DFT results

At the Stillinger-Weber (force field) level, Cd₃ZnSe₃S (space group #6) shows a V/N of 25.6 Å³ per atom.

According to DFT-PBE, the (0001) surface of FeCo2 (space group P-3m1) (6.1 Å film) has a work function of 4.78 eV.

At the DFT-PBE level, LaYO₃ (space group #156) (remark: doubtful: it includes the strain energy of another functional's geometry) shows a formation energy per atom of -3.46 eV/atom.

At the DFT (LDA) level, Ir₂PtNiSi₄ (space group #6) shows a computed VBM–CBM gap of 0.00 eV.

At the DFT-PBEsol level, Mg substituting for Sc (4-fold site) in Sc2GaAlO6 (space group Cm) (12.5% Mg) shows a total spin moment m_s of the cell of 1 μB and a maximum local spin moment of 0.227 μB.

At the PET-OMat-S+D3(BJ) (machine-learned potential) level, Mg₂Cd₂HgSe₅ (space group #5) shows a bulk modulus of 49 GPa.

According to DFT-PBE, zinc-blende AlSb has a V/N of 30.3 Å³ per atom. Experiment gives AlSb (F-43m) a volume of 28.86 Å³/atom (diffraction).

According to DFT (r2SCAN), the (100) surface of ordered ZnS₀.₈Te₀.₂ (space group #119) (3.9 Å thin film) has an average nearest-neighbor distance of 2.274 Å, a film thickness measured between the outermost atomic centers of 7.067 Å and a min. internuclear distance of 2.233 Å.

At the DFT (LDA) level, the (010) surface of LiMg₂Sn (space group #8) (6.7 Å thin film) shows a surface energy γ of 0.57 J/m2.

According to DFT (r2SCAN), a neutral Al monovacancy in HfAl (space group #123) (supercell of 32 atoms, under aluminum-rich conditions) has a ΔE_f of 2.76 eV.

According to DFT-PBEsol, the (112̄0) surface of CoNi (space group #187) (8.6 Å thin film) has a surface energy γ of 2.93 J/m2.

At the hybrid DFT (HSE06) level, a thin film exposing the (110) face of GaP (~8 Å thick, outermost P replaced by N) shows an IP of 5.49 eV.

According to vdW-DF, the (001) surface of B20 PtGa (5.0 Å thin film) has a work function of 4.74 eV.

At the r²SCAN+rVV10 level, the (110) surface of RuGe (space group Pm-3m) (8.5 Å film) shows a work function of 4.82 eV.

At the PBE+D3(BJ) level, a 2D slab of Sn₃MgO₄ (space group #38) (2 monolayers) shows a harmonic mean of the directional hole effective masses of 1.090 m_0.

According to DFT-PBE, the (100) surface of NbAs (space group #109) (8.6 Å thin film) has a work function of 4.58 eV.

At the PET-OMat-S (machine-learned potential) level, Si₃Ge₂Sn (space group #156) shows an elastic modulus C44 of 38.75 GPa, a polycrystalline Poisson's ratio ν (Hill average) of 0.222, an empirically predicted hardness H_V of 6.466 GPa, an isotropic aggregate V_P of 5.451 km s⁻¹, a transverse sound velocity v_t of the polycrystalline aggregate of 3.257 km s⁻¹ and a Debye temperature from elastic wave velocities of 372.7 K.

At the DFT (LDA) level, the (001) surface of rock-salt RbCl (space group Fm-3m) (16.3 Å film) shows an IP of 6.22 eV.

According to MACE-MPA-0 (machine-learned potential), a neutral Zn monovacancy in ordered Mg₀.₅Zn₀.₅O (space group #166) (in-plane biaxial strain of -1.6%, (0001) orientation (pseudocubic {111}), 28-atom simulation cell, elemental phases as reference) has a ΔE_f of 3.61 eV.

At the DFT (r2SCAN) level, a sheet of WTeS (space group C2/m) (2 layers) shows a computed VBM–CBM gap of 1.07 eV.

According to DFT-PBE, In substituting for Hg in AgCuHgI4 (space group P222) (1 in 4) has a length of lattice vector a of 6.276 Å, a lattice constant b of 6.491 Å, a lattice constant c of 6.497 Å, a doped-site bond distance d_avg, averaged over the 4 nearest neighbours of 3.006 Å and a volumetric strain based on volume per atom of 1.190 %.

According to r²SCAN+rVV10, TaVH (space group #43) has a near-Fermi-level density of states (DOS, window half-width ≈ 0.4 eV) of 0.593 states/eV per atom.

At the DFT (LDA) level, ordered Hg₀.₈Zn₀.₂Te (space group #44) shows a length of lattice vector a of 4.482 Å, a lattice constant b of 22.40 Å, a lattice constant c of 6.328 Å, a density of 7.873 g cm⁻³, an average nearest-neighbor distance of 2.705 Å and a min. internuclear distance of 2.592 Å.

At the HSE06@PBE level, the (100) surface of MgSiO₃ (space group #12) (20.7 Å thin film) shows a computed VBM–CBM gap of 5.11 eV. Experimentally, bulk MgSiO3 (enstatite, Pbca) has a band gap of 8.8 eV (300 K, normal-incidence specular reflectance).

At the HSE06@PBE level, the (112̄0) surface of GaBAsSb (space group #160) (7.7 Å thin film) shows an electron affinity (EA) of 3.96 eV.

At the hybrid DFT (HSE06) level, Sb at the Te position (site 4 of 4) in a sheet of Ga₃Te₂Se (1 in every 12 substituted) shows an electron affinity (EA) of 5.28 eV.

According to DFT-PBEsol, O at the N position (site 2 of 2) in delta-MoN (space group #186) (1 in every 16 substituted) has a substitution energy E_sub of -1.05 eV.

At the PBE+D3(BJ) level, the (010) surface of Ge2N2O (space group Cmc21) (8.8 Å film) (remark: doubtful: it includes the strain energy of another functional's geometry) shows a surface energy γ of 1.63 J/m2.

At the DFT (r2SCAN) level, ZrHfTi₂N₄ (space group #12) shows a near-Fermi-level density of states (DOS, window half-width ≈ 0.4 eV) of 0.374 states/eV per atom.

At the AM05 level, vanadium at the Ta position in TaNb₃C₃ (space group #160) (1 in every 4 substituted) (remark: doubtful: it includes the strain energy of another functional's geometry) shows a substitution energy E_sub of 0.40 eV.

At the DFT-PBE level, RuCo (space group #156) shows a near-Fermi-level density of states (DOS, window half-width ≈ 0.4 eV) of 1.194 states/eV per atom, a spin polarization near E_F of -6.60 % and a maximum local spin moment of 1.492 μB.

According to PBE+D3, the (010) surface of CdHgZnS₃ (space group #8) (4.1 Å thin film) has a computed VBM–CBM gap of 2.24 eV.